Simulation summary

Compound  Space group  System  measured  Functional  Result
CuZn₂NiS₄  I-42m  -  -  r²SCAN  elastic shear modulus 34 GPa; Young modulus 91 GPa
CuAlTe₂  P-4m2  -  CuAlTe2 (I-42d): band gap = 2.06 eV  HSE  theoretical energy band gap 1.64 eV
Ac₄Bi₂O  I4/mmm  -  -  r²SCAN  bulk modulus B 53 GPa
LuAlO3  Pnma  -  -  TASK  theoretical Eg^dir − Eg (TASK) 0.10 eV
ScFeSi  Pnma  spin-restricted  -  r²SCAN  average volume per atom 14.5 A^3/atom
Sc₄N₃Br  P6₃/mmc  -  -  r²SCAN+rVV10  bulk modulus B 136 GPa
Sr₁₃Nd₃Al₈Ta₈O₄₈  F-43m  -  -  r²SCAN  formation energy from the elements -3.32 eV per atom
LiP₃  Pmn2₁  -  -  r²SCAN+rVV10  net magnetization 0.00 Bohr magnetons per atom
CuGaO₂  Pna2₁  -  band gap = 1.47 eV (powder, diffuse reflectance absorption edge)  HSE  theoretical energy band gap 1.31 eV
LiRhAl₂  R-3m  (10-11) slab  -  r²SCAN  surface energy per unit area 1.27 J/m2
AuGaO₂  R-3m  start: HSE06  -  GW (G0W0@HSE06)  theoretical energy band gap 1.45 eV
Fe3RuPd12  P4/mmm  (001) surface  -  r²SCAN  surface energy per unit area 1.86 J/m2